{"compound": "In2Mg2Ba4Si3Ge", "space_group": "Fmm2", "system": "+1% uniaxial strain parallel to [001]", "method": "optB88-vdW", "calculated E_gap [eV]": 0.00}
{"compound": "WMo3SSe7", "system": "sheet", "method": "DFT (PBE)", "calculated E_gap [eV]": 1.45}
{"compound": "MoWS3Se", "space_group": "Cm", "system": "+1.5% biaxial strain parallel to (100)", "method": "HSE06@PBE", "calculated E_gap [eV]": 1.00}
{"compound": "ordered Hf0.75Zr0.25O2", "space_group": "P-42m", "system": "-2.4% biaxial strain parallel to (001)", "method": "DFT (r2SCAN)", "calculated E_gap [eV]": 5.15}
{"compound": "MoZnSr2O6", "space_group": "Fm-3m", "experimental value": "MoZnSr2O6 (I4/m): band gap = 2.7 eV (powder, diffuse reflectance)", "method": "HSE03", "calculated E_gap [eV]": 3.22}
{"compound": "CrWO6", "space_group": "P2_1", "system": "under +5.4% shear between [001] and [100]", "method": "LAK", "calculated E_gap [eV]": 1.42}
{"compound": "ordered GaTe0.25Se0.75", "space_group": "P3m1", "system": "under +1.5% shear between [1-100] and [0001]", "method": "HSE06@PBE", "calculated E_gap [eV]": 1.07}
{"compound": "CdHg4ZnSe6", "space_group": "Cm", "method": "DFT (PBEsol)", "calculated E_gap [eV]": 0.00}